First-principles data

| formula | space group | system | method | remark | result | observed |
|---|---|---|---|---|---|---|
| Bi₃SbSe₃Te₃ | Cm | nanosheet, 1L | PET-OMat-S (machine-learned potential) | doubtful: it includes the strain energy of another functional's geometry | formation energy -0.27 eV per atom | - |
| HfNF | Pmn2₁ | - | SevenNet-0 (machine-learned potential) | - | lowest optical phonon at the zone centre (negative if imaginary) 88.79 cm⁻¹ | - |
| ZnSiO3 | C2/m | - | HSE06@PBE | - | computed widest gap near the Fermi level 4.825 eV; computed gap between filled and empty levels 4.825 eV | - |
| Ga₃AsSb₂ | P3m1 | neutral Ga_As, 24-atom simulation cell | PBEsol | - | mean outward shift of the defect site's first shell of neighbours -0.049 Å; largest shift of a host atom 0.076 Å | - |
| CdMnTe2 | P-3m1 | - | HSEsol | - | computed band gap 0.00 eV | CdMnTe2 (alloy, F-43m): band gap = 2.2 eV (293 K, optical absorption edge) |
| NbTiO₄ | I4̄m2 | - | PBE | - | net magnetic moment 0.11 μB per atom | - |
| In₂BiSbTe₆ | Cm | - | PBE+D3(BJ) | - | mean spacing of the layers 9.839 Å | - |
| In | I4/mmm | (101) surface, 16.2 Å film | PBEsol | - | mean distance to the nearest neighbour 3.264 Å; distance between the film's outermost nuclei 13.50 Å | - |
| Si3GeSn2 | Imm2 | neutral Si interstitial, 30-atom cell, from the pure elements | r2SCAN+rVV10 | doubtful: it includes the strain energy of another functional's geometry | formation energy 2.41 eV | - |
| thallium indium sulfide-II | R3̄m | neutral V_In, 28-site supercell, all Δμ = 0 relative to the elemental phases | SevenNet-0 (machine-learned potential) | - | formation energy 3.12 eV | - |
| Ga₄N₂PAs | P3m1 | - | PBE | - | density of states within about 0.4 eV of the Fermi level 0.077 states/eV per atom | - |
| BiScSb₂Te₆ | - | nanosheet | PBEsol | doubtful | ionization potential 4.85 eV | - |
| NiFe | R-3m | (10-10) surface, 5.0 Å film | PBEsol | - | mean distance to the nearest neighbour 2.414 Å; distance between the film's outermost nuclei 4.160 Å; shortest distance between two atoms 2.394 Å | - |
| Zn2GeS4 | I-42m | (101) surface, 4.7 Å film | PBE | - | ionization potential 6.10 eV | - |
| NaIO₂F₂ | Cmcm | Pb_Na, 1/4 substitution | r²SCAN | doubtful | substitution energy 3.36 eV | - |
| Bi₂Sb₂SeS₂Te₃ | - | nanosheet | RPBE+D3 | - | computed band gap 0.70 eV | - |
| TaHfTe₄ | P2/m | nanosheet, 1L | r2SCAN+D3(BJ) | - | density of states within about 0.2 eV of the Fermi level 0.464 states/eV per atom | - |
| nickel monoxide | Fm3̄m | (110) face, 7.4 Å thick | PBE | not the ground state; doubtful | work function 4.56 eV | NiO (NaCl type, Fm-3m): work function = 5.55 eV |
| WTa₄C₅ | C2/m | - | r²SCAN | - | lattice constant c 12.97 Å; density 14.61 g/cm³; mean distance to the nearest neighbour 2.217 Å; mean distance from W to its 6 nearest neighbours 2.200 Å | - |
| rutile VO2 | P42/mnm | (100) surface, 11.3 Å film | r²SCAN | - | density of states within about 0.2 eV of the Fermi level 0.330 states/eV per atom; spin polarisation near the Fermi level 100 %; largest spin moment on one atom 1.061 μB | - |
| Zr₂CN | P4/mmm | (110) face, 4.6 Å thick | PBEsol | - | density of states within about 0.2 eV of the Fermi level 0.348 states/eV per atom | - |
| Ti5C2N3 | C2/m | (100) surface, 4.4 Å film | PET-MAD-S 1.6 (machine-learned potential) | - | surface energy 4.42 J/m² | - |
| Ta2W2GeSi7 | Cm | neutral N interstitial, 36-atom cell, from the pure elements | PBE | doubtful: it includes the strain energy of another functional's geometry | formation energy 1.99 eV | - |
| indium(II) selenide | - | Cd_In in a sheet, 1/16 substitution | PBEsol | - | computed widest gap near the Fermi level 1.606 eV; computed gap between filled and empty levels 0.000 eV | - |
| BiSbTe₃ | Cm | nanosheet, 2 layers thick | r2SCAN+D3(BJ)-ATM | doubtful | ionization potential 4.87 eV | - |
| elpasolite CoNaRb₂F₆ | - | (110) face, 6.1 Å thick | PBE+U | doubtful: it includes the strain energy of another functional's geometry | surface energy 0.07 J/m² | - |
| GaAlInSc₂N₅ | C2/m | - | SevenNet-l3i5 (machine-learned potential) | - | formation energy -0.91 eV per atom | - |
| aluminium oxide | R3̄ | (112̄0) face, 9.6 Å thick | PBE | doubtful: it includes the strain energy of another functional's geometry | surface energy 1.66 J/m² | Al2O3 (phase not stated): mean surface energy = 0.905 J/m² (polycrystal) |
| Ge₂BiSbTe₅ | Cm | - | r²SCAN | doubtful: it includes the strain energy of another functional's geometry | formation energy -0.06 eV per atom | - |
| 4H diamond (carbon) | - | - | MACE-MPA-0 (machine-learned potential) | - | volume 5.8 Å³ per atom | C (Fd-3m): volume = 5.67 Å³/atom (323 K, diffraction) |
| TaSSe | P2₁/m | - | PBE+D3(BJ) | - | formation energy -0.97 eV per atom | - |
| WTaS₄ | - | neutral V_W in a sheet, 36-atom simulation cell | LDA | - | density of states within about 0.4 eV of the Fermi level 0.481 states/eV per atom | - |